DFT results

We ran r2SCAN meta-GGA on a (11-20) film of SrPdSb (about 9 Å thick (on the ordered crystal's own axes)) and found that its E_vac − E_F is 3.89 eV.
We ran DFT (PBEsol) on a neutral Os-on-Cl antisite defect in a sheet of Cl2O2Os (20 atoms per supercell) (remark: doubtful) and found that its E_vac − E_F is 6.32 eV.
We ran DFT (PBEsol) on a hexagonal GeIrMg(10-10) slab (P-62m) (5.7 Å thin film) and found that its E_vac − E_F is 4.16 eV.
When a cubic MgPdPtZr(110) slab (F-43m) (11.4 Å thin film) is calculated with r2SCAN+D3(BJ)+SOC, the E_vac − E_F is 3.99 eV.
When a monoclinic AgNi3Sn3(010) slab (Cm) (4.1 Å thin film) is calculated with r2SCAN meta-GGA, the E_vac − E_F is 4.52 eV.
We ran WC on an orthorhombic HfSc4Y(010) slab (Amm2) (9.8 Å thin film) and found that its E_vac − E_F is 3.10 eV.
We ran HSE06 hybrid DFT on a film with its surfaces parallel to the (110) planes of CoMo4Ta5 (t ≈ 9 Å, outermost Co atoms replaced with Ni) and found that its E_vac − E_F is 4.77 eV.
We ran SG4 on the (100) surface of Ba3Sr3Mg2 (Immm) (8.9 Å film) and found that its E_vac − E_F is 2.47 eV.
When the (010) surface of Hf2WIrO8 (Cmm2) (10.2 Å film) is calculated with r2SCAN-L, the E_vac − E_F is 4.52 eV.
When a tetragonal La2O2Sn3Y4(101) slab (I4/mmm) (4.6 Å thin film) is calculated with HISS, the E_vac − E_F is 2.74 eV.
When a film with its surfaces parallel to the (10-10) planes of IrLa2 (~11 Å thick) is calculated with PBEsol+SOC, the E_vac − E_F is 2.58 eV.
We ran DFT (PBEsol) on a free-standing 2D crystal of tantalum diselenide (TaSe2) and found that its E_vac − E_F is 5.48 eV.
We ran HSE06 hybrid DFT on a hcp tin(0001) slab (16.0 Å thin film) and found that its E_vac − E_F is 4.29 eV. When Sn (I41/amd) is measured, the work function is 4.35 eV.
When a monoclinic Pd5Pt2(001) slab (C2/m) (12.2 Å thin film) is calculated with HSE06 hybrid DFT, the E_vac − E_F is 4.94 eV.
We ran EV93 on an orthorhombic AlCaZn(100) slab (Imm2) (4.5 Å thin film) and found that its E_vac − E_F is 3.02 eV.
When a tetragonal Nb5Te4(110) slab (I4/m) (7.3 Å thin film) is calculated with HSE06 hybrid DFT, the E_vac − E_F is 3.81 eV.
We ran WC on a rhombohedral CoPdPt2(11-20) slab (R-3m) (6.8 Å thin film) and found that its E_vac − E_F is 4.61 eV.
We ran HISS on a hexagonal Rh3Ta(0001) slab (P63/mmc) (8.8 Å thin film) and found that its E_vac − E_F is 4.59 eV.
We ran DFT (PBEsol) on the (100) surface of BaFeSi3 (I4mm) (10.6 Å film) and found that its E_vac − E_F is 3.27 eV.
We ran DFT (PBEsol) on a monoclinic Co4Ga3Hf2(010) slab (C2/m) (6.4 Å thin film) and found that its E_vac − E_F is 4.42 eV.
We ran DFT (PBEsol) on the (110) surface of WCr8 (I4/mmm) (18.2 Å film) and found that its E_vac − E_F is 4.87 eV.
We ran HSE06 hybrid DFT on a free-standing 2D crystal of trigonal germanium monosulfide (GeS) (P3m1) (5 layers thick) (remark: doubtful) and found that its E_vac − E_F is 6.44 eV. In the lab, GeS (Pnma) shows a work function of 5.32 eV (photoemission).
We ran HSEsol on a (100) film of CaPdAuGa2 (about 8 Å thick (on the ordered crystal's own axes), with Cu for the outermost Au) and found that its E_vac − E_F is 3.67 eV.
We ran r2SCAN+SOC on a tetragonal AsPt3Y(100) slab (I4mm) (4.0 Å thin film) and found that its E_vac − E_F is 3.94 eV.